| formula | symmetry | system | observed | method | remark | electron affinity [eV] |
|---|---|---|---|---|---|---|
| ordered Ga0.2Al0.8Sb | Imm2 | (100) surface plane, 6.5 Å film | - | r2SCAN meta-GGA | - | 4.92 |
| chalcopyrite BeSnAs2 | - | (110) surface plane, 11.9 Å film | - | RPBE | - | 4.25 |
| In2GaAsSb2 | Imm2 | (010) surface, 20.2 Å film | - | SCAN | doubtful: the k-points may have missed a band edge, or a crossing of bands | 4.60 |
| Mo4 S5 Se1 Te2 | - | free-standing 2D crystal | - | r2SCAN meta-GGA | doubtful | 4.16 |
| lead tin sulfide (PbSnS2) | R-3m | (10-10) surface plane, 4.8 Å film | - | DFT-LDA | - | 4.30 |
| yttrium aluminum oxide (YAlO3) | Pnma | (100) surface plane, 5.3 Å film | - | DFT (PBEsol) | - | 2.52 |
| wurtzite AlP | P6_3mc | (11-20) surface plane, 15.5 Å film | - | rSCAN | - | 3.80 |
| indium gallium aluminum phosphide (InGaAlP3) | P3m1 | (11-20) surface plane, 7.9 Å film | - | WC | - | 4.19 |
| tin silicide (SnSi2) | Imma | (100) surface plane, 6.1 Å film, hydrogen-capped | - | r2SCAN meta-GGA | - | 3.60 |
| Ga1 In1 P1 Sb1 | P3m1 | (11-20) surface plane, 4.2 Å film | - | DFT-LDA | - | 3.91 |
| Ga6 S2 Se1 Te3 | - | free-standing 2D crystal | - | DFT (PBEsol) | doubtful | 3.86 |
| Se1 Te1 W1 | - | Bi-on-W substitution in a sheet, 1 in 12 | - | HSE06 hybrid DFT | doubtful | 4.43 |
| tetragonal SrTiO3 | - | (100) surface plane, 11.1 Å film | SrTiO3 (Pm-3m): electron affinity 3.9 eV | DFT (PBE) | - | 3.69 |
| S4 Se2 W3 | Cm | free-standing 2D crystal, 1 layer | - | HSE06@PBE | doubtful | 3.54 |
| antifluorite Na2Te | - | (110) surface plane, 10.2 Å film | - | DFT (PBE) | - | 2.54 |
| diamond-cubic Ge | Fd-3m | (111) surface plane, 6.7 Å film, hydrogen-capped | - | DFT (PBE) | - | 4.10 |
| alpha-SnSe | Pnma | free-standing 2D crystal, 3 layers | SnSe (orthorhombic (GeS-type, Pnma)): electron affinity 4.03 eV ((100) face, photoemission plus optical absorption) | rev-vdW-DF2 | - | 3.78 |
| θ-Al2O3 | C2/m | (110) surface, 11.4 Å film | Al2O3 (amorphous): electron affinity 3 eV | DFT (PBE) | - | 3.19 |
| In6 S2 Se1 Te3 | - | free-standing 2D crystal | - | r2SCAN+D4 | doubtful | 4.22 |
| alpha-cristobalite-like CO2 | - | (100) surface plane, 4.0 Å film | - | DFT (PBE) | - | 2.81 |
| zinc-blende AlAs | F-43m | (110) surface, 6.1 Å film | AlAs (F-43m): electron affinity 3.5 eV (approximate value) | PBE0@PBE | - | 4.55 |
| Mo1 Se1 Te1 | P-3m1 | free-standing 2D crystal, 2 layers | - | DFT-LDA | - | 3.81 |
| Al1 As1 Ga3 P3 | Cm | (010) surface plane, 9.8 Å film | - | DFT (PBEsol) | - | 4.34 |
| theophrastite (H2NiO2) | - | free-standing 2D crystal, 2 layers | - | DFT-LDA | - | 1.30 |